First-principles data

Compound; Space group; Case; expt.; Theory; Remark; Result
hcp Mg; P63/mmc; (10-11) surface; Mg (P63/mmc): work function 3.64 eV (average of many determinations); r2SCAN; -; work function Φ 3.82 eV
MnCo7; Fm-3m; -; -; r2SCAN; -; average volume per atom 11.2 Å³/atom
Ca3MnO4; C2/m; -; -; Boltzmann equation in r2SCAN+U; without scattering by spins; "ratio of maximum to minimum directional lattice thermal conductivity at 300 K from the Boltzmann transport equation with r2SCAN+U 1.39; lattice thermal conductivity along the least conductive direction at 300 K (BTE, r2SCAN+U) 4.64 W m-1 K-1; Tr(κ_ph)/3 at 300 K from the phonon Boltzmann equation at the r2SCAN+U level 5.34 W m-1 K-1; orientationally averaged lattice contribution to the thermal conductivity for a crystallite size of 20 nm at 300 K (DFT+U, r2SCAN functional) 3.1 W m-1 K-1"
ZnCrO4; #63; -; -; DD-r2SCANH with spin-orbit coupling; -; DD-r2SCANH minimum direct gap minus fundamental gap 0.00 eV
NiRuF6; #148; -; -; r2SCAN; -; "shear modulus of elasticity 33 GPa; Young modulus 78 GPa"
orthorhombic Ni3(AsO4)2; -; -; -; Boltzmann equation in r2SCAN+U; without scattering by spins; "ratio of maximum to minimum directional lattice thermal conductivity at 300 K from the Boltzmann transport equation with r2SCAN+U 1.28; lattice thermal conductivity along the least conductive direction at 300 K (BTE, r2SCAN+U) 12.99 W m-1 K-1; Tr(κ_ph)/3 at 300 K from the phonon Boltzmann equation at the r2SCAN+U level 14.83 W m-1 K-1; orientationally averaged lattice contribution to the thermal conductivity for a crystallite size of 20 nm at 300 K (DFT+U, r2SCAN functional) 4.3 W m-1 K-1"
ordered ZnTe0.8Se0.2; #82; -; -; DD-r2SCANH with spin-orbit coupling; -; DD-r2SCANH minimum direct gap minus fundamental gap 0.00 eV
monoclinic As2Te3; -; temperature: 600, bands: hse06; -; Boltzmann transport with scattering in proportion to the density of states (r2SCAN's bands fitted to HSE06's, with spin-orbit coupling); -; undoped Seebeck coefficient at 600 K (scattering rate proportional to the DOS) -353 μV/K
MnPdSeO6; P-31c; -; -; PBEsol+DMFT at 600 K with no U on the anions, paramagnetic, at long wavelengths; -; n(ω→0) from DMFT 2.79
Tb; Im-3m; (211) surface; -; r2SCAN; -; specific surface energy 0.75 J m-2
Sc3Mg8; R-3m; -; -; r2SCAN+rVV10; -; average volume per atom 22.5 Å³/atom
Ga2GeO5; Pnnm; temperature: 300; -; Boltzmann equation in the hybrid HSE06; -; "average κ_L at 300 K (HSE06, BTE) 4.29 W m-1 K-1; κ_L along the lowest-κ direction at 300 K (HSE06, BTE) 3.13 W m-1 K-1; lattice thermal conductivity anisotropy ratio κ_max/κ_min at 300 K (BTE, HSE06) 1.73; average fractional linewidth Γ/ω at T = 300 K from the HSE06 phonon BTE 3.20 %; coherence (tunnelling) conductivity normalised to total κ_L at 300 K (HSE06 + BTE) 13.41 %"
Bi2O2(TeO3); Aem2; -; band gap 3.21 eV; PBE0; -; theoretical band gap 4.28 eV
W2B; #140; -; formation enthalpy -87 kJ/mol, or -0.301 eV/atom (single crystal); r2SCAN; -; E_form -0.27 eV per atom
Pt5GaP; #123; (001) surface; -; r2SCAN; -; work function Φ 5.62 eV
CaMoN3; #12; -; -; HSE06; -; "theoretical smallest direct gap 1.87 eV; calculated density 4.26 g cm⁻³; energy relative to competing phases 165 meV per atom"